AM05 predicts that a neutral He interstitial in Rb2Mg3GeP4 (C222) (30-atom cell, from the pure elements) (remark: doubtful: it includes the strain energy of another functional's geometry) has a defect formation energy of 0.51 eV.

r²SCAN gives Al$_5$P$_3$AsSb (R3m) an average volume per atom of 22.6 Å³/atom.

HSE06 gives a Hf atom occupying a Sc lattice site (Hf$_\text{Sc}$) in Sc$_2$NbSi$_2$ (P4/mbm) (1 in 12) an electronic density of states near the Fermi level (within about 0.4 eV) of 0.536 states/eV per atom.

PBEsol predicts that a Bi atom occupying a Sb lattice site (Bi$_\text{Sb}$) in Sr$_2$Rh$_5$Sb$_4$ (Fmmm) (1 in 12) has an energy of substitution of 0.81 eV.

HSE06 predicts that an Y atom occupying a Ti lattice site (Y$_\text{Ti}$) in dititanium carbide (Ti$_2$C) (Fd-3m) (3.12% Y) has an electronic density of states near the Fermi level (within about 0.4 eV) of 0.359 states/eV per atom.

HSE06 gives SnSe (I4/mmm) (remark: doubtful) a calculated min. direct gap of 1.355 eV. As measured, SnSe (orthorhombic layered, Pnma) has a smallest direct gap of 1.06 eV (single crystal, 300 K, spectroscopic ellipsometry).

PBEsol+SOC gives SrAgCrTe$_3$ (P2$_1$/m) a maximum local spin moment of 3.160 Bohr magnetons and a maximum magnitude of the site-projected orbital moment of 0.024 Bohr magnetons.

PBEsol gives ScAuSnS2Se (Cmcm) a K$_0$ of 51 GPa.

N12-SX predicts that a neutral H vacancy (V$_\text{H}$) in Cs$_2$NaMnH$_6$ (P-3m1) (30-atom cell) has a calculated E$_{LUMO}$ − E$_{HOMO}$ of 1.121 eV, a net spin magnetic moment per cell of 9 Bohr magnetons and a maximum local spin moment of 4.180 Bohr magnetons.

PBEsol gives LiCdHgGaTe4 (I-4) a density of 5.878 g cm⁻³, a nearest-neighbor distance averaged over all atoms of 2.687 Å, a length of lattice vector a of 6.418 Å, a c lattice constant of 12.35 Å, a mean nearest-neighbour (NN) distance of mercury for a coordination number of 4 of 2.814 Å and a mean nearest-neighbour (NN) distance of cadmium for a coordination number of 4 of 2.797 Å.

OFR2 gives Mo$_3$WCr$_2$Pd$_2$N$_2$ (Fmmm) (remark: doubtful: it includes the strain energy of another functional's geometry) a ΔH$_f$ of -0.16 eV atom⁻¹.

PET-MAD-S 1.6+D3(BJ) (machine-learned potential) gives the (101) surface plane of t-lanthanum niobate (9.7 Å film) a surface formation energy of 1.19 J m-2.

LDA predicts that the (110) surface of Heusler TiCo2Sn (Fm-3m) (8.5 Å film) has an electronic density of states near the Fermi level (within about 0.2 eV) of 0.919 states/eV per atom, a near-E$_F$ spin polarization of -0.13 % and a maximum local spin moment of 0.091 Bohr magnetons.

HSE06 gives a neutral I vacancy (site 2 of 2) in KNa2ScI6 (R3) (30-atom cell, from the pure elements) (remark: doubtful: it includes the strain energy of another functional's geometry) a defect formation energy of 2.75 eV.

r²SCAN predicts that Rb3GaF6 (P-1) has a length of lattice vector a of 6.235 Å, a b-axis lattice constant of 6.243 Å and a c lattice constant of 6.412 Å.

r²SCAN predicts that the (100) surface plane of CaTiIr$_2$Ge (I-4m2) (4.0 Å film) has a surface formation energy of 1.50 J m-2.